{"compound": "CsCl-type RuSi", "method": "PBE", "mean atomic volume [Å^3/atom]": 12.7}
{"compound": "rhombohedral MnFeCo3Ni3", "space_group": "R-3m", "system": "+1.5% biaxial strain in the (0001) plane", "method": "PBEsol", "magnetization M [μ_B/atom]": 1.43}
{"compound": "tetragonal TiWO5", "space_group": "I4mm", "method": "PET-OMAD-S (machine-learned potential)", "mean atomic volume [Å^3/atom]": 17.4}
{"compound": "fct FePt", "method": "PBEsol", "mean atomic volume [Å^3/atom]": 13.5, "observed": "volume 13.80 Å³/atom (diffraction)"}
{"compound": "hexagonal CoCu", "space_group": "P-6m2", "method": "PBEsol", "N(E) within ~0.2 eV of EF [states/eV per atom]": 1.035, "mean magnitude of the group velocity on the Fermi surface [10⁵ m/s]": 3.123, "spin polarization near the Fermi level [%]": -66.20, "maximum site-projected spin moment [μB]": 1.613}
{"compound": "cubic Cs2PtAuO6", "space_group": "Fm-3m", "system": "on the lattice of Cs2PtAuF6", "method": "PW91", "N(E) within ~0.2 eV of EF [states/eV per atom]": 1.510}
{"compound": "4H-SiC", "space_group": "P63mc", "system": "-1% uniaxial strain along [0001]", "method": "PBEsol", "a [Å]": 3.081, "lattice parameter c [Å]": 9.975, "calculated density [g/cm3]": 3.248, "average nearest-neighbor distance ⟨dNN⟩ [Å]": 1.879, "shortest bond length from Si to its first coordination sphere [Å]": 1.876, "distance from silicon to the furthest atom in its first coordination sphere [Å]": 1.883, "observed": "unstrained SiC (4-layer polytype, P63mc): density 3.18 g/cm³ (ceramic, sintered, mixed 4H/6H, powder with 0.38 wt% O); unstrained SiC (4H, P63mc): a = 3.073, c = 10.115 Å"}
{"compound": "tetragonal Lu6ZnPbC2", "space_group": "P4/mmm", "method": "PET-MAD-S 1.6 (machine-learned potential)", "shear modulus (VRH average) [GPa]": 66.18, "Young's modulus (Voigt–Reuss–Hill average) [GPa]": 160.4, "elastic stiffness constant C11 [GPa]": 190.7, "elastic stiffness constant C12 [GPa]": 43.11, "elastic stiffness constant C13 [GPa]": 42.53, "elastic stiffness constant C33 [GPa]": 197.4}
{"compound": "hexagonal MoP", "space_group": "P6_3/mmc", "method": "MACE-MPA-0 (machine-learned potential)", "E_form [eV per atom]": -0.19}
{"compound": "rhombohedral HfZrNi2Sn2", "space_group": "R3m", "system": "-2% uniaxial strain along [0001]", "method": "PBE", "theoretical VBM–CBM gap [eV]": 0.33}
{"compound": "orthorhombic SnGeO4", "space_group": "Cmmm", "system": "-1.2% uniaxial strain along [010]", "method": "PBEsol", "distance from germanium to the furthest atom in its first coordination sphere [Å]": 1.941, "average lateral strain [%]": 0.121}
{"compound": "trigonal Mo2V2S7Te", "space_group": "P3m1", "method": "LDA", "remark": "doubtful: it includes the strain energy of another functional's geometry", "E_form [eV per atom]": -0.94}